Computed values

We ran HSE06 on GeSe2 (Fdd2) (-2.4% biaxial strain in the (100) plane) and found that its theoretical bandgap energy is 2.54 eV. As measured, unstrained GeSe2 (amorphous) has an optical gap of 2.2 eV (optical absorption). When Ta<sub>5</sub>NbC<sub>3</sub> (P31m, trigonal) is calculated with PBEsol+DMFT, the theoretical bandgap energy is 0.00 eV. When Ta<sub>2</sub>TiSi<sub>2</sub>C<sub>5</sub> (P3m1, trigonal) (pressurized to 5 GPa) is calculated with HSE06, the theoretical bandgap energy is 0.00 eV. When IrBO3 (R-3c) is calculated with RS-DDH, the theoretical bandgap energy is 3.22 eV. We ran SCAN on LaBiAl<sub>2</sub>O<sub>6</sub> (P4/mmm, tetragonal) (using the LaLuAl<sub>2</sub>O<sub>6</sub> cell parameters) and found that its theoretical bandgap energy is 3.52 eV. When Al4B2P5Sb (P3m1) is calculated with rMS-RPBEl, the theoretical bandgap energy is 0.00 eV. We ran r2SCANh on InAl7As7P (Cm) and found that its theoretical bandgap energy is 2.13 eV. When HfRuRhIn (P-43m, cubic) ((111) plane strained biaxially by +1.5%) is calculated with HSE06, the theoretical bandgap energy is 0.00 eV. We ran SOGGA11-X on Cu<sub>2</sub>SnP<sub>2</sub> (I-42d, tetragonal) and found that its theoretical bandgap energy is 1.04 eV. We ran HSE06 on Cu<sub>2</sub>SnTe<sub>3</sub> (Imm2, orthorhombic) (ε<sub>biax</sub> = +1.5% in the (010) plane, all other strains zero) (remark: doubtful) and found that its theoretical bandgap energy is 0.24 eV. When C<sub>7</sub>H<sub>5</sub>NO<sub>5</sub> (P-1, triclinic) ((100) plane strained biaxially by -0.8%) is calculated with r2SCAN+rVV10, the theoretical bandgap energy is 2.67 eV. When ordered In<sub>0.5</sub>Ga<sub>0.5</sub>P<sub>0.5</sub>Sb<sub>0.5</sub> (R3m, rhombohedral) (+1.5% [11-20] uniaxial strain) is calculated with r2SCAN, the theoretical bandgap energy is 0.00 eV. When Sr<sub>2</sub>NbN<sub>3</sub> (C2/c, monoclinic) is calculated with HSE06, the theoretical bandgap energy is 3.44 eV. When K2PbAs2 (Ibam) is calculated with HSE06, the theoretical bandgap energy is 1.20 eV. When Sn3Si3N8 (C2) (+1.5% uniaxial strain along [001]) is calculated with HSE06, the theoretical bandgap energy is 2.81 eV. We ran HSE06 on Lu<sub>2</sub>SnSe (R-3m, rhombohedral) and found that its theoretical bandgap energy is 0.00 eV. We ran ωB97X on KMgBiI<sub>6</sub> (P312, trigonal) and found that its theoretical bandgap energy is 7.54 eV. When C<sub>14</sub>H<sub>14</sub>N<sub>4</sub>O<sub>4</sub> (P-1, triclinic) (ε<sub>biax</sub> = +3% in the (001) plane, all other strains zero) is calculated with HSE06+D3(BJ), the theoretical bandgap energy is 3.15 eV. We ran MS-PBEl on BaZnIn (C2/m) and found that its theoretical bandgap energy is 0.00 eV. We ran M05 on tetradymite-type Sb<sub>2</sub>SeTe<sub>2</sub> and found that its theoretical bandgap energy is 1.09 eV. When it is measured, the band gap is 0.34 eV (296 K, optical transmission). We ran PBEsol on HfNbZr2Ti4As4 (Amm2) and found that its theoretical bandgap energy is 0.00 eV. When Ca<sub>2</sub>Hf<sub>7</sub>O<sub>16</sub> (R-3, rhombohedral) is calculated with HSE06, the theoretical bandgap energy is 6.02 eV. When Ag<sub>2</sub>CrO<sub>2</sub> (P-3m1, trigonal) (spin-parallel state) is calculated with r2SCAN, the theoretical bandgap energy is 0.00 eV. We ran rVV10 on SiH<sub>2</sub>ClI (Pna2<sub>1</sub>, orthorhombic) and found that its theoretical bandgap energy is 3.60 eV. We ran optB88-vdW on Sr<sub>2</sub>MgAl<sub>3</sub> (Cm, monoclinic) and found that its theoretical bandgap energy is 0.00 eV. We ran PBEsol on Si<sub>2</sub>CSn (Pmm2, orthorhombic) (pressurized to 1.5 GPa) and found that its theoretical bandgap energy is 0.00 eV. When IrCo<sub>3</sub> (Imm2, orthorhombic) ((001) plane strained biaxially by +0.8%) is calculated with HSE06, the theoretical bandgap energy is 0.00 eV. We ran BEEF-vdW on ThCuPO (P4/nmm, tetragonal) and found that its theoretical bandgap energy is 0.00 eV. When Sr2MoCdO6 (Fm-3m) (on the lattice of Sr2UCdO6) is calculated with M06-HF, the theoretical bandgap energy is 10.31 eV. We ran HSE06+D3(BJ) on Ti3S4SeTe (P3m1) (at 8 GPa) and found that its theoretical bandgap energy is 0.00 eV. We ran HSE06 on Mg<sub>2</sub>GeO<sub>4</sub> (magnesium orthogermanate) (Fd-3m, cubic) (pressurized to 2.5 GPa) and found that its theoretical bandgap energy is 5.39 eV. When Mg2GeO4 (spinel, Fd-3m) is measured, the optical gap is 5.1 eV (film, spectroscopic ellipsometry). When Ca<sub>2</sub>NiN<sub>2</sub> (C2/m, monoclinic) (+0.5% [010] uniaxial strain) is calculated with HSE06 (remark: doubtful), the theoretical bandgap energy is 0.67 eV.